Simulation summary

According to PBEsol, SnGe2SiO8 (Cmmm) (-1.5% uniaxial deformation along [100], cell otherwise fixed) (remark: without LO-TO splitting) has a highest Γ-point phonon frequency of 847 cm⁻¹.
At the r2SCAN level, paraelectric cesium dihydrogen phosphate (uniaxially strained by -3% along [001]) (remark: without LO-TO splitting) shows a highest Γ-point phonon frequency of 2947 cm⁻¹. Experimentally, unstrained CsH2PO4 (P21) has a highest zone-centre phonon of 2680 cm⁻¹ (80 K, Raman).
According to MEAM (force field), MnFe2Ni9 (P-3m1) (remark: without LO-TO splitting) has a highest Γ-point phonon frequency of 309 cm⁻¹.
At the SevenNet-0 (machine-learned potential) level, HgZnSe2 (P3m1) (remark: without LO-TO splitting) shows a highest Γ-point phonon frequency of 202 cm⁻¹.
At the PET-OMat-S (machine-learned potential) level, MnFeCo2Ni4 (P-4m2) (remark: without LO-TO splitting) shows a highest Γ-point phonon frequency of 280 cm⁻¹.
According to MACE-MPA-0 (machine-learned potential), Ga2AlPAs2 (P3m1) (remark: without LO-TO splitting) has a highest Γ-point phonon frequency of 388 cm⁻¹.
According to r2SCAN, tungsten trisulfide (Pm-3m) (biaxial ε_∥ = +1.5%, (001) plane) (remark: without LO-TO splitting) has a highest Γ-point phonon frequency of 357 cm⁻¹.
At the SevenNet-l3i5 (machine-learned potential) level, SnZnO2 (P3m1) (remark: without LO-TO splitting) shows a highest Γ-point phonon frequency of 515 cm⁻¹.
According to r2SCAN, cubic Laves phase MgZn2 (remark: without LO-TO splitting) has a highest Γ-point phonon frequency of 277 cm⁻¹.
At the PBE level, B4 zinc oxide (uniaxially strained by -1% along [0001]) (remark: without LO-TO splitting) shows a highest Γ-point phonon frequency of 513 cm⁻¹. In experiments on ZnO (P63mc), the highest zone-centre phonon is 552 cm⁻¹ (the silent B1 mode, at 10 K, by inelastic neutron scattering, on a single crystal).
According to PET-OMAD-S (machine-learned potential), Al2In2BiAs2Sb (Pmm2) (remark: without LO-TO splitting) has a highest Γ-point phonon frequency of 315 cm⁻¹.
According to CHGNet 0.3.0 (machine-learned potential), FeNi2 (I4/mmm) (remark: without LO-TO splitting) has a highest Γ-point phonon frequency of 201 cm⁻¹.
According to MACE-MPA-0 (machine-learned potential), LaSc2BO6 (R32) (remark: without LO-TO splitting) has a highest Γ-point phonon frequency of 991 cm⁻¹.
At the PBE level, zinc-blende indium arsenide (F-43m) (biaxial ε_∥ = -1.6%, (001) plane) (remark: without LO-TO splitting) shows a highest Γ-point phonon frequency of 203 cm⁻¹. Experiment gives unstrained InAs (zincblende, F-43m) a highest zone-centre phonon of 217.4 cm⁻¹ (300 K, polarized micro-Raman).
According to LDA, GePb6C (Pm) (remark: without LO-TO splitting) has a highest Γ-point phonon frequency of 665 cm⁻¹.
According to LDA, NaCl-type indium monotelluride (biaxial ε_∥ = +0.5%, (001) plane) (remark: without LO-TO splitting) has a highest Γ-point phonon frequency of 98 cm⁻¹.
At the PBE level, HfNbC2 (P4/mmm) (-1.6% biaxial strain in the (100) plane) (remark: without LO-TO splitting) shows a highest Γ-point phonon frequency of 653 cm⁻¹.
According to PET-OMat-S (machine-learned potential), NiCuAl5 (R3m) (remark: without LO-TO splitting) has a highest Γ-point phonon frequency of 330 cm⁻¹.
At the r2SCAN level, InGaN2 (R3m) (remark: without LO-TO splitting) shows a highest Γ-point phonon frequency of 663 cm⁻¹.
At the PBE level, rock-salt ZrS (Fm-3m) (remark: without LO-TO splitting) shows a highest Γ-point phonon frequency of 238 cm⁻¹.
At the PET-MAD-S 1.6+D3(BJ) (machine-learned potential) level, Li4AgF5 (C2/m) (remark: without LO-TO splitting) shows a highest Γ-point phonon frequency of 554 cm⁻¹.
At the MACE-MPA-0 (machine-learned potential) level, CuPt-ordered InGaP2 (R3m) (remark: without LO-TO splitting) shows a highest Γ-point phonon frequency of 341 cm⁻¹. When InGaP2 (alloy, F-43m) is measured, the highest zone-centre phonon is 372 cm⁻¹ (infrared transmission).
According to PET-OMat-S (machine-learned potential), Zn2LaTaN4 (I-4m2) (remark: without LO-TO splitting) has a highest Γ-point phonon frequency of 623 cm⁻¹.
According to PET-OMat-S (machine-learned potential), PbZn4S5 (I4/mmm) (remark: without LO-TO splitting) has a highest Γ-point phonon frequency of 303 cm⁻¹.
At the LDA level, SnPbSi6 (R3m) (remark: without LO-TO splitting) shows a highest Γ-point phonon frequency of 460 cm⁻¹.
According to LDA, lithium indium oxide (P4/nmm) (remark: without LO-TO splitting) has a highest Γ-point phonon frequency of 724 cm⁻¹.
At the PBE level, Ge9Si (R3m) (remark: without LO-TO splitting) shows a highest Γ-point phonon frequency of 372 cm⁻¹.
According to GFN1-xTB (tight binding), Ga2In3P3As2 (Imm2) (remark: without LO-TO splitting) has a highest Γ-point phonon frequency of 354 cm⁻¹.
According to PET-OMat-S (machine-learned potential), ScYAl4N6 (Cm) (remark: without LO-TO splitting) has a highest Γ-point phonon frequency of 748 cm⁻¹.
According to PBEsol, InGaAlSb3 (P3m1) (remark: without LO-TO splitting) has a highest Γ-point phonon frequency of 302 cm⁻¹.
According to PBEsol, sodium antimonide (P63/mmc) (lattice fixed to that of Na3As) (remark: without LO-TO splitting) has a highest Γ-point phonon frequency of 239 cm⁻¹.
According to PBEsol, LaMg2Al3 (P6/mmm) (remark: without LO-TO splitting) has a highest Γ-point phonon frequency of 362 cm⁻¹.